Simulation summary

## Mo3TiS4Te4 (P3m1), -0.5% uniaxial strain along [11-20]
r²SCAN+D3(BJ) results
cell length a: 3.382 angstrom
unit-cell edge length c: 26.39 angstrom
ρ: 6.211 g/cm3
mean nearest-neighbour (NN) spacing: 2.543 angstrom
shortest S nearest-neighbour distance: 2.369 angstrom
longest S bond length in the first coordination shell: 2.461 angstrom

## CdKCl2Br (P4/mmm)
hybrid DFT (HSE06) results
cell length a: 5.206 angstrom
unit-cell edge length c: 5.540 angstrom
ρ: 3.344 g/cm3
mean nearest-neighbour (NN) spacing: 2.852 angstrom

## RuNiSrGe2 (I-4m2)
DFT (r2SCAN) results
cell length a: 4.078 angstrom
unit-cell edge length c: 11.17 angstrom
ρ: 7.022 g/cm3
mean nearest-neighbour (NN) spacing: 2.572 angstrom
shortest Ru nearest-neighbour distance: 2.400 angstrom
longest Ru bond length in the first coordination shell: 2.400 angstrom

## SnHf3O8 (I-42m)
DFT (r2SCAN) results
cell length a: 5.066 angstrom
unit-cell edge length c: 10.49 angstrom
ρ: 9.651 g/cm3
mean nearest-neighbour (NN) spacing: 2.029 angstrom
shortest Hf nearest-neighbour distance: 2.056 angstrom

## MgCdZnS3 (R3m)
DFT (r2SCAN) results
cell length a: 3.984 angstrom
unit-cell edge length c: 29.46 angstrom
ρ: 3.668 g/cm3
mean nearest-neighbour (NN) spacing: 2.410 angstrom
shortest Cd nearest-neighbour distance: 2.508 angstrom
longest Cd bond length in the first coordination shell: 2.538 angstrom

## iron disilicide (P4/mmm), -2.4% biaxial strain in the (001) plane
DFT (r2SCAN) results
cell length a: 2.615 angstrom
unit-cell edge length c: 5.161 angstrom
ρ: 5.269 g/cm3
mean nearest-neighbour (NN) spacing: 2.327 angstrom
shortest Fe nearest-neighbour distance: 2.327 angstrom
longest Fe bond length in the first coordination shell: 2.327 angstrom
experiment: unstrained FeSi2 (tetragonal, P4/mmm): a = 2.684, c = 5.128 Å, density 4.74 g/cm³ (298 K)

## pyrochlore lutetium dititanate, at 3 GPa
DFT (r2SCAN) results
cell length a: 9.953 angstrom
ρ: 7.513 g/cm3
mean nearest-neighbour (NN) spacing: 2.000 angstrom
shortest O nearest-neighbour distance: 1.942 angstrom
longest O bond length in the first coordination shell: 2.155 angstrom
relative change in volume ΔV/V0: -1.374 %
experiment: Lu2Ti2O7 (Fd-3m) at ambient pressure: a = 10.011 Å, density 7290 kg/m³

## InGaSTe (Pm), +1% biaxial strain in the (001) plane
DFT (PBEsol) results
cell length a: 4.849 angstrom
b lattice parameter: 4.094 angstrom
unit-cell edge length c: 10.56 angstrom
ρ: 5.457 g/cm3
mean nearest-neighbour (NN) spacing: 2.533 angstrom
shortest S nearest-neighbour distance: 2.331 angstrom

## Rb3TaS2Se2 (Fmm2)
DFT (r2SCAN) results
cell length a: 10.41 angstrom
b lattice parameter: 12.66 angstrom
unit-cell edge length c: 8.455 angstrom
ρ: 3.930 g/cm3
mean nearest-neighbour (NN) spacing: 2.702 angstrom

## NiNb4 (Fmmm)
DFT (r2SCAN) results
cell length a: 3.421 angstrom
b lattice parameter: 4.312 angstrom
unit-cell edge length c: 22.32 angstrom
ρ: 8.680 g/cm3
mean nearest-neighbour (NN) spacing: 2.652 angstrom

## La2MgCa (Pmm2)
DFT (r2SCAN) results
cell length a: 3.700 angstrom
b lattice parameter: 4.921 angstrom
unit-cell edge length c: 7.535 angstrom
ρ: 4.142 g/cm3
mean nearest-neighbour (NN) spacing: 3.470 angstrom

## ordered CdGe0.5Si0.5As2 (I-4), at 3 GPa
hybrid DFT (HSE06) results
cell length a: 5.877 angstrom
unit-cell edge length c: 10.95 angstrom
ρ: 5.490 g/cm3
mean nearest-neighbour (NN) spacing: 2.415 angstrom
shortest Cd nearest-neighbour distance: 2.610 angstrom
longest Cd bond length in the first coordination shell: 2.615 angstrom

## vanadium(IV) sulfide (P42/mnm)
DFT (r2SCAN) results
cell length a: 5.701 angstrom
unit-cell edge length c: 3.202 angstrom
ρ: 3.672 g/cm3
mean nearest-neighbour (NN) spacing: 2.291 angstrom
average distance between V and its 6 nearest neighbours: 2.325 angstrom

## zinc-blende ZnO
DFT (PBEsol) results
cell length a: 4.559 angstrom
ρ: 5.704 g/cm3
mean nearest-neighbour (NN) spacing: 1.974 angstrom
average distance between Zn and its 4 nearest neighbours: 1.974 angstrom
experiment: a = 4.47 Å (zinc-blende); ZnO (hexagonal, P63mc): density 5.66 g/cm³

## AlPd2Mg2 (Immm), +1.5% uniaxial strain along [001]
DFT (r2SCAN) results
cell length a: 4.001 angstrom
b lattice parameter: 5.531 angstrom
unit-cell edge length c: 7.898 angstrom
ρ: 5.481 g/cm3
mean nearest-neighbour (NN) spacing: 2.592 angstrom
shortest Al nearest-neighbour distance: 2.454 angstrom

## AlIn2P2As (I-4m2)
DFT (r2SCAN) results
cell length a: 4.113 angstrom
unit-cell edge length c: 17.48 angstrom
ρ: 4.420 g/cm3
mean nearest-neighbour (NN) spacing: 2.490 angstrom
shortest Al nearest-neighbour distance: 2.409 angstrom
longest Al bond length in the first coordination shell: 2.409 angstrom

## GeSi2 (Imma), +1% uniaxial strain along [010]
DFT (r2SCAN) results
cell length a: 3.895 angstrom
b lattice parameter: 11.81 angstrom
unit-cell edge length c: 5.490 angstrom
ρ: 3.388 g/cm3
mean nearest-neighbour (NN) spacing: 2.379 angstrom
shortest Ge nearest-neighbour distance: 2.411 angstrom

## LaAlTe2 (Pm)
hybrid DFT (HSE06) results
cell length a: 4.473 angstrom
b lattice parameter: 4.406 angstrom
unit-cell edge length c: 6.320 angstrom
ρ: 5.988 g/cm3
mean nearest-neighbour (NN) spacing: 2.863 angstrom
lattice angle β of the conventional cell: 110.4 degrees

## In3BN2P2 (P-4m2), -1.5% biaxial strain in the (001) plane
DFT (r2SCAN) results
cell length a: 3.500 angstrom
unit-cell edge length c: 10.78 angstrom
ρ: 5.599 g/cm3
mean nearest-neighbour (NN) spacing: 2.121 angstrom
shortest B nearest-neighbour distance: 2.049 angstrom
longest B bond length in the first coordination shell: 2.049 angstrom

## AlBPSb (P3m1), +2% biaxial strain in the (0001) plane
DFT (r2SCAN) results
cell length a: 3.843 angstrom
unit-cell edge length c: 6.323 angstrom
ρ: 3.913 g/cm3
mean nearest-neighbour (NN) spacing: 2.183 angstrom
shortest B nearest-neighbour distance: 2.003 angstrom
longest B bond length in the first coordination shell: 2.003 angstrom

## SrHfO3 (Cmcm), +1.5% biaxial strain in the (001) plane
DFT (r2SCAN) results
cell length a: 3.254 angstrom
b lattice parameter: 10.97 angstrom
unit-cell edge length c: 7.719 angstrom
ρ: 7.568 g/cm3
mean nearest-neighbour (NN) spacing: 2.180 angstrom
shortest Sr nearest-neighbour distance: 2.483 angstrom
experiment: unstrained SrHfO3 (perovskite): density 7.74 g/cm³ (from unit-cell volume)

## Mn2CaAs2 (P-3m1), +3% biaxial strain in the (0001) plane
DFT (r2SCAN) results
remark: not the ground state
cell length a: 4.413 angstrom
unit-cell edge length c: 6.938 angstrom
ρ: 4.254 g/cm3
mean nearest-neighbour (NN) spacing: 2.742 angstrom
shortest Mn nearest-neighbour distance: 2.653 angstrom
longest Mn bond length in the first coordination shell: 2.660 angstrom
experiment: unstrained Mn2CaAs2 (P-3m1): a = 4.239, c = 7.027 Å (X-ray diffraction)

## Bi2Ni (C2/m), at 1.5 GPa
DFT (r2SCAN) results
cell length a: 12.84 angstrom
b lattice parameter: 4.035 angstrom
unit-cell edge length c: 5.506 angstrom
ρ: 11.29 g/cm3
mean nearest-neighbour (NN) spacing: 2.675 angstrom
shortest Bi nearest-neighbour distance: 2.710 angstrom

## Sc3FeO (Pm-3m), -1% biaxial strain in the (111) plane
DFT (r2SCAN) results
cell length a: 4.332 angstrom
ρ: 4.223 g/cm3
mean nearest-neighbour (NN) spacing: 2.342 angstrom
shortest O nearest-neighbour distance: 2.166 angstrom
longest O bond length in the first coordination shell: 2.166 angstrom
strain component in the direction normal to (111): 0.630 %